{"formula": "BN", "sg": "F-43m, cubic", "case": "+3% biaxial strain in the (001) plane", "xc": "GW (G0W0 from PBE)", "computed energy band gap [eV]": 5.2, "experiment": "unstrained BN (zincblende, F-43m): band gap 6.4 eV (300 K)"}
{"formula": "CaGaSiH", "sg": "P3m1", "case": "-1.5% biaxial strain in the (0001) plane", "xc": "DFT (r2SCAN)", "cell volume per atom [Å3/atom]": 17, "experiment": "unstrained CaGaSiH (P3m1): volume 17.26 Å³/atom (diffraction)"}
{"formula": "ScGaN2", "sg": "P3m1", "case": "-1.5% biaxial strain in the (0001) plane", "xc": "PBEsol on HSE06 bands+SOC", "electron mobility averaged over all directions at 300 K [cm²/Vs]": 740.3, "μn (∥ strain plane, avg., 300 K) [cm²/Vs]": 891.5, "electron mobility μe normal to the strain plane at 300 K [cm²/Vs]": 437.8}
{"formula": "C3HfZr2", "sg": "I4/mmm, tetragonal", "xc": "WC", "average DOS within approximately ±0.2 eV of the Fermi level [states/eV per atom]": 0.144}